Calculated properties

A15 V3Ga was studied in PBE, where its formation energy equals -0.17 eV per atom.

Ga2Al2SbPAs2 (space group Ama2) was studied in PET-OMat-S (machine-learned potential), where its formation energy equals -0.34 eV per atom.

InB2N3 (space group Cm) was studied in vdW-DF-cx, where its formation energy equals -0.60 eV per atom.

ScGaAlN3 (space group P3m1) was studied in PBE (remark: doubtful: it includes the strain energy of another functional's geometry), where its formation energy equals -0.96 eV per atom.

Within r2SCAN, Ag3As (space group Pmm2, no. 25) is found to have a formation energy of 0.13 eV per atom.

Within r²SCAN+rVV10, AlB7N8 (space group Fmm2) (remark: doubtful: it includes the strain energy of another functional's geometry) is found to have a formation energy of -1.22 eV per atom.

Within LDA, CaCdGeP2 (space group P63mc, no. 186) (remark: doubtful: it includes the strain energy of another functional's geometry) is found to have a formation energy of -0.45 eV per atom.

B2 NbRu (space group Pm-3m, no. 221) was studied in PBE, where its formation energy equals -0.17 eV per atom.

Within PET-MAD-S 1.6 (machine-learned potential), C3Si5 (space group Amm2, no. 38) (remark: doubtful: it relaxed to a cell whose proportions differ from the given one's by over 8%) is found to have a formation energy of 0.50 eV per atom.

Within LAK, HfMoCSi (space group R3m, no. 160) (remark: doubtful: it includes the strain energy of another functional's geometry) is found to have a formation energy of -0.32 eV per atom.

Within PBEsol, Cu3TaAs2I2 (space group Cmm2, no. 35) is found to have a formation energy of -0.08 eV per atom.

Within PBE, Ti5Nb (space group Pmmm, no. 47) is found to have a formation energy of 0.08 eV per atom.

Pt3In3Sn2 (space group Pm) was studied in PBEsol, where its formation energy equals -0.35 eV per atom.

HfSi2N4 (space group I-42d, no. 122) was studied in PET-OMat-S (machine-learned potential), where its formation energy equals -1.20 eV per atom.

TlGaSTe (space group Pm) was studied in PET-OMat-S (machine-learned potential) (remark: doubtful: it relaxed to a cell whose proportions differ from the given one's by over 8%), where its formation energy equals -0.23 eV per atom.

B20 RuGe (space group P213, no. 198) was studied in WC (remark: doubtful: it includes the strain energy of another functional's geometry), where its formation energy equals -0.27 eV per atom.

HfNb3O8 (space group C2/m) was studied in r2SCAN, where its formation energy equals -3.02 eV per atom.

Within PBE, InGaP2 (space group Pmmn, no. 59) (remark: doubtful: it includes the strain energy of another functional's geometry) is found to have a formation energy of 0.01 eV per atom.

Within r2SCAN, Al4Zr3C6 (space group R-3m) is found to have a formation energy of -0.64 eV per atom.

Within PBEsol, TiTaNi2Si4 (space group P2/m, no. 10) (remark: doubtful: it includes the strain energy of another functional's geometry) is found to have a formation energy of -0.49 eV per atom.

Within MACE-MPA-0 (machine-learned potential), TiTaRu4 (space group F-43m) is found to have a formation energy of -0.11 eV per atom.

Within PET-OMat-S (machine-learned potential), TiWGe2Si2 (space group C2, no. 5) is found to have a formation energy of -0.28 eV per atom.

InGa2AlO6 (space group Cm, no. 8) was studied in MACE-MPA-0 (machine-learned potential), where its formation energy equals -2.20 eV per atom.

Measurements on CdAl2O4 (Fd-3m) find a formation enthalpy of -1917 kJ/mol, or -2.838 eV/atom (298 K, Kubaschewski's thermochemical tables). spinel CdAl2O4 was studied in PW91, where its formation energy equals -2.47 eV per atom.

CoNiGe2 (space group Pmn21) was studied in PET-OMat-S (machine-learned potential), where its formation energy equals -0.26 eV per atom.

Within r2SCAN, NaTa2O5 (space group Cmmm) is found to have a formation energy of -2.82 eV per atom.

Experimentally, GeO2 (P3221) has a formation enthalpy of -131.7 kcal/mol (quartz type). Within PBEsol, hexagonal GeO2 is found to have a formation energy of -1.70 eV per atom.

RuCuAl4 (space group Cmmm, no. 65) was studied in optB88-vdW, where its formation energy equals -0.34 eV per atom.

Measurements on HfSiO4 (I41/amd) find a formation enthalpy of -2050 kJ/mol (powder, 298 K, drop solution calorimetry). HfSiO4 (space group P-3m1, no. 164) was studied in MACE-MPA-0 (machine-learned potential), where its formation energy equals -3.03 eV per atom.

Within PBE+U, La5Os3CoO16 (space group P-1, no. 2) is found to have a formation energy of -2.74 eV per atom.

In experiments on PbTiO3 (P4mm), the formation enthalpy is -1198.7 kJ/mol (macedonite, 298.15 K). tetragonal perovskite PbTiO3 was studied in LDA (remark: doubtful: it relaxed to a cell whose proportions differ from the given one's by over 8%), where its formation energy equals -2.63 eV per atom.

Within PET-MAD-S 1.6 (machine-learned potential), In5Ga3N8 (space group Cmm2, no. 35) is found to have a formation energy of -0.28 eV per atom.